Calculated properties

Formula & Symmetry & Functional & Remark & Heat of formation [eV atom⁻¹] & expt. \\
\hline
Cu$_{3}$Ni & No. 166 & TM & doubtful: it includes the strain energy of another functional's geometry & 0.1 & - \\
SrZrP2O8 & P-3m1 & LDA & - & -3.1 & - \\
CaAg$_{2}$Sn$_{3}$ & No. 191 & PBEsol+SOC & doubtful: it includes the strain energy of another functional's geometry & -0.2 & - \\
VHg$_{2}$ & No. 139 & HSE06 & doubtful: the cell isn't fully relaxed & 0.0 & - \\
K$_{2}$NaTa$_{3}$O$_{9}$ & No. 164 & r²SCAN+D3(BJ)-ATM & - & -2.9 & - \\
RhPtCu4 & P4/mmm & PET-OMAD-S (machine-learned potential) & - & 0.0 & - \\
ordered In$_{0.4}$Ga$_{0.6}$P$_{0.4}$As$_{0.6}$ & No. 44 & PBEsol & - & -0.3 & - \\
TiCu3 & P4/mmm & SG4 & - & 0.0 & - \\
Sn3SSe3Te2 & P3m1 & rVV10 & - & -0.2 & - \\
Ba$_{2}$AuO$_{2}$Br & No. 166 & LDA & doubtful: it includes the strain energy of another functional's geometry & -2.2 & - \\
Mg3Zr2TiN6 & C2/m & HSE06 & - & -1.4 & - \\
MgAl2B6 & P6/mmm & HSE06 & - & -0.1 & - \\
BeAg2GeS4 & No. 121 & MS1 & - & -0.4 & - \\
SrPb2Br5Cl & Cm & r²SCAN+rVV10 & - & -1.7 & - \\
Cd$_{6}$S$_{2}$Te$_{3}$Se & No. 1 & SevenNet-l3i5+D3(BJ) (machine-learned potential) & - & -0.5 & - \\
NiAgSn & No. 139 & r2SCAN & - & 0.1 & - \\
ordered CdS$_{0.625}$Te$_{0.375}$ & No. 156 & LDA & doubtful: it includes the strain energy of another functional's geometry & -0.5 & - \\
MgRhPdZn & No. 216 & MACE-MPA-0 (machine-learned potential) & - & -0.6 & - \\
ordered Cd$_{0.25}$Zn$_{0.75}$O & No. 115 & revTPSS & - & -1.2 & - \\
Pd$_{5}$In & No. 123 & HSE06 & - & -0.3 & - \\
Cu3BS4 & I-42m & PBEsol & - & -0.4 & - \\
Sc6As2PS3 & C2/m & TPSS & doubtful: it includes the strain energy of another functional's geometry & -1.8 & - \\
In$_{3}$BAsSb$_{3}$ & No. 160 & r2SCAN & - & 0.1 & - \\
marcasite-type OsSb$_{2}$ & - & PBEsol & - & 0.0 & formation enthalpy = -22.2 kJ/mol (powder, high-temperature direct synthesis calorimetry) \\
Mg$_{2}$HfRh$_{4}$In & No. 123 & PBEsol & - & -0.7 & - \\
Zr$_{2}$Al & No. 140 & r2SCAN & - & -0.4 & - \\
Mg$_{4}$RhCu & No. 123 & SevenNet-l3i5 (machine-learned potential) & - & -0.3 & - \\
ordered BeZnS$_{0.5}$Te$_{1.5}$ & No. 115 & r2SCAN & - & -0.6 & - \\
Ga$_{2}$B$_{2}$AsP$_{3}$ & No. 6 & r2SCAN & - & -0.2 & - \\
ZrS$_{2}$ & No. 227 & LDA & - & -1.7 & ZrS2 (P-3m1): formation enthalpy = -138 kcal/mol (298 K) \\
ordered Ba$_{0.5}$Ca$_{0.5}$CuSi & No. 164 & r2SCAN & - & -0.4 & - \\
Rh3CuAl2 & P4/mmm & HSE06 & - & -0.9 & - \\